DFT results

We ran DFT-r2SCAN on rhombohedral NaLi3MnH6 in #166 and found that its enthalpy of formation is -0.3 eV/atom. We ran r2SCAN+rVV10 on trigonal Rb4AsTe4 in #143 and found that its enthalpy of formation is -0.9 eV/atom. We ran DFT-r2SCAN on Tl2MgO4 in Imma and found that its enthalpy of formation is -1.4 eV/atom. We ran r2SCAN+rVV10 on orthorhombic LaAuS in #62 and found that its enthalpy of formation is -1.6 eV/atom. We ran DFT-r2SCAN on cubic Cs2AgIrF6 in #225 and found that its enthalpy of formation is -2.2 eV/atom. When MoFeCoP in I-42m is calculated with DFT-PBE, the enthalpy of formation is -0.4 eV/atom. When orthorhombic Y2In3N5 in #36 is calculated with DFT-r2SCAN, the enthalpy of formation is -0.7 eV/atom. When KLiS in P4/nmm is calculated with DFT-PBE, the enthalpy of formation is -1.2 eV/atom. When orthorhombic K2NiAs2 in #63 is calculated with DFT-PBE, the enthalpy of formation is -0.4 eV/atom. When PbBr2 in Pbcn is calculated with HSEsol, the enthalpy of formation is -1.0 eV/atom. As measured, PbBr2 (Pnma) has a formation enthalpy of -278.7 kJ/mol (standard enthalpy quoted from a thermochemical table). We ran DFT-PBE on orthorhombic Rb2CuTaSe4 in #70 and found that its enthalpy of formation is -1.0 eV/atom. We ran DFT-PBE on HfB2 in R-3m and found that its enthalpy of formation is -0.6 eV/atom. As measured, HfB2 (P6/mmm) has a formation enthalpy of -1.16 eV/atom (298 K). We ran DFT-r2SCAN on As2O5 in P212121 and found that its enthalpy of formation is -1.2 eV/atom. As measured, it has a formation enthalpy of -919.9 kJ/mol, or -1.362 eV/atom (298 K, Kubaschewski thermochemical tables). When tetragonal Hf3Au2 in #129 is calculated with DFT-r2SCAN, the enthalpy of formation is -0.5 eV/atom. When hexagonal GaP3O9 (gallium metaphosphate) in #188 is calculated with DFT-r2SCAN, the enthalpy of formation is -2.3 eV/atom. We ran r2SCAN+rVV10 on hexagonal CoTe (cobalt(II) telluride) in #194 and found that its enthalpy of formation is -0.1 eV/atom. Measurements on it find a formation enthalpy of -37.6 kJ/mol (NiAs type, 298 K).